When C14 HfAl2 in P63/mmc is calculated with rVV10, the volume is 17.3 Å³/atom. We ran r²SCANh on B₃Ba₆BiS₁₂ in P2₁/c, no. 14 and found that its theoretical band gap is 3.52 eV. When SeO2 in P42/mbc is calculated with DFT (LDA), the lattice constant a is 8.068 Å and the lattice constant c is 4.990 Å. In the lab, it shows a = 8.335, c = 5.06 Å (173 K, diffraction). We ran RPBE on In₂MgS₄ in Imma, no. 74 (remark: in the model cell's axes, which needn't be the real crystal's) and found that its elastic constant C11 is 106 GPa, its elastic constant C12 is 27.4 GPa, its elastic constant C13 is 50.7 GPa, its elastic constant C33 is 79.2 GPa, its elastic constant C44 is 36.2 GPa and its elastic constant C66 is 14.1 GPa. We ran rev-vdW-DF2 on cubanite (CuFe₂S₃) and found that its lattice constant a is 6.203 Å, its lattice constant b is 10.850 Å and its lattice constant c is 6.276 Å. Experiment gives CuFe2S3 (Pnma) a = 6.22, b = 11.1, c = 6.46 Å (diffraction, on the paper's own axes). We ran DFT-r2SCAN on NaCeP2Se6 in P21/c and found that its formation energy is -0.93 eV/atom. We ran r²SCANh on wurtzite GaN in P63mc and found that its theoretical least direct gap is 3.13 eV. In experiments on GaN (P63mc), the band gap is 3.39 eV (300 K). When GaLiS₂ in Pna2₁, no. 33 (using the r²SCAN-relaxed structure) is calculated with r²SCANh, the theoretical band gap is 4.29 eV. In the lab, GaLiS2 (Pna21) shows a band gap of 4.15 eV.